Calculated properties

DFT-PBE gives Al5InWO12 [P1] a density of 5.493 g/cm³, a mean distance to the nearest neighbour of 1.895 Å, a lattice constant a of 5.658 Å, a lattice constant b of 5.793 Å, a lattice constant c of 6.050 Å and a mean distance from In to its 6 nearest neighbours of 2.185 Å.

WC predicts that an ultrathin sheet of WSSe [#164] (2 layers) has an ionization potential of 5.6 eV.

DFT (LDA) predicts that the In$_{3}$Ga$_{2}$P$_{3}$As$_{2}$(010) surface [#44] (8.1 Å film) has a surface energy of 0.8 J/m².

rev-vdW-DF2 predicts that an ultrathin sheet of PdWO$_{4}$ [#65] (2 layers) has a cleavage energy of 0.3 J/m².

DFT (r2SCAN) gives Pd2Cd3HgAl2 [Pm] (remark: doubtful: it includes the strain energy of another functional's geometry) an energy of mixing from PdCd2Al and PdHg2Al in the Pm structure of 9.976 meV/atom.

DFT-PBE gives the BNbO$_{4}$(110) surface [#141] (4.4 Å film) (remark: doubtful: it includes the strain energy of another functional's geometry) a surface energy of 1.2 J/m².

r2SCAN+D3(BJ)-ATM predicts that a neutral Al vacancy in Sc2InAlO6 [R3] (40-atom cell) has a net spin moment of the cell of 3 μB and a largest spin moment on one atom of 0.540 μB.

vdW-DF2 predicts that the (10-10) surface of wurtzite CdS [P63mc] (14.5 Å film) has an ionization potential of 6.2 eV. Measurements on CdS (P63mc) find an ionisation energy of 7.26 eV (photoemission).

DFT-PBEsol predicts that the ScTaMnCo(110) surface [#99] (4.3 Å film) (remark: doubtful) has a density of states within about 0.2 eV of the Fermi level of 1.177 states/eV per atom.

DFT-PBEsol gives a B atom occupying a Si lattice site (site 2 of 4) in silicon dioxide [#1] (1 in 8) a substitution energy of 4.3 eV.

DFT-PBE predicts that wurtzite aluminum arsenide has a lattice constant a of 4.047 Å and a lattice constant c of 6.651 Å.

PBE+D3(BJ) gives the CsCl-type rubidium chloride(110) surface (8.2 Å film) a theoretical smallest direct gap of 4.219 eV. Experimentally, bulk RbCl (Fm-3m) has a band gap of 8.3 eV.

mBJ gives Sb substituting for Si (site 2 of 2) in GeSi3O8 [Cmmm] (16.7% Sb) a theoretical widest gap near the Fermi level of 3.299 eV and a theoretical gap between filled and empty levels of 0.000 eV.

DFT (r2SCAN) predicts that In$_{2}$SeS [#31] has a theoretical band gap of 1.6 eV.

DFT-PBE predicts that an ultrathin sheet of BiSbSeTe$_{2}$ [#160] (1 layer) has an ionization potential of 5.2 eV.

optB86b-vdW gives hexagonal lanthanum oxysulfide [#164] a theoretical smallest direct gap of 3.112 eV.